MgAl2 (P-3m1), (11-20) surface, 7.4 Å film / vdW-DF-C09 / electron work function: 3.37 eV
(100) GaMgN surface (P4/nmm, No. 129), 7.9 Å film / PBEsol+D3(BJ) / electron work function: 3.73 eV
(010) ordered W0.5Mo0.5GeSi surface (Amm2, No. 38), 9.3 Å film / PBE / electron work function: 4.32 eV
CoPt, (11-20) film, about 8 Å thick ({110} on the underlying cubic axes), with Ir for the outermost Co / optB88-vdW / electron work function: 5.01 eV
BiBr2P2V (Pm, No. 6), freestanding sheet, 2 layers / r²SCAN (remark: doubtful) / electron work function: 5.88 eV
(100) ordered CoGe0.5Si0.5 surface (P21, No. 4), 8.9 Å film / rSCAN / electron work function: 4.64 eV
(111) Al3Rh surface (Pm-3m, No. 221), 11.1 Å film / WC / electron work function: 4.38 eV
(110) gamma AlTi surface, 17.9 Å film / PBE / electron work function: 4.03 eV
Pt2SSe2Te (P3m1), sheet, 2 layers / LDA (remark: doubtful) / electron work function: 4.74 eV
(010) BaCoGe2Mn surface (Fdd2, No. 43), 5.3 Å film / r²SCAN / electron work function: 2.74 eV
Fe3Ni2 (R-3m), (10-11) surface, 9.9 Å film / WC / electron work function: 4.15 eV
D023 ZrAl3 (I4/mmm), (100) surface, 10.0 Å film / LDA / electron work function: 4.44 eV [observed: ZrAl3 (phase not stated): work function = 3.31 eV (1400 K, approximate)]
(110) AgMg2Zn surface (Fm-3m, No. 225), 9.4 Å film / PBE / electron work function: 3.97 eV
(111) AuCu3-type In3Sc surface, 10.3 Å film / PBEsol / electron work function: 4.15 eV
C (R-3m, No. 166), freestanding sheet, 1 layer / rVV10 / electron work function: 4.27 eV [observed: C (graphene, P63/mmc): work function = 4.6 eV (monolayer)]
SnTaTe4 (P2/m, No. 10), freestanding sheet, 1 layer / PBE+D3(BJ) / electron work function: 4.90 eV
(100) Ge2Hf3 surface (P4/mbm, No. 127), 10.6 Å film / LDA / electron work function: 4.19 eV
WSSe (R3m), sheet, 4 layers / r²SCAN+rVV10 (remark: doubtful) / electron work function: 3.38 eV
(001) AgO4Sr2 surface (I4/mmm, No. 139), 6.2 Å film / vdW-DF / electron work function: 3.98 eV
RuZr, film, in (110) orientation,, about 11 Å thick / PBEsol / electron work function: 4.24 eV
NiCuSe2S2 (P2/m), (110) surface, 11.6 Å film / PBE / electron work function: 4.98 eV
Ag, film, in (111) orientation,, about 10 Å thick, with Al for the outermost Ag / r²SCAN / electron work function: 4.26 eV
rock-salt LaTe (Fm-3m), (110) surface, 11.3 Å film / LDA / electron work function: 3.14 eV
(100) Ag2AlCu surface (I-4m2, No. 119), 7.7 Å film / PBEsol / electron work function: 4.41 eV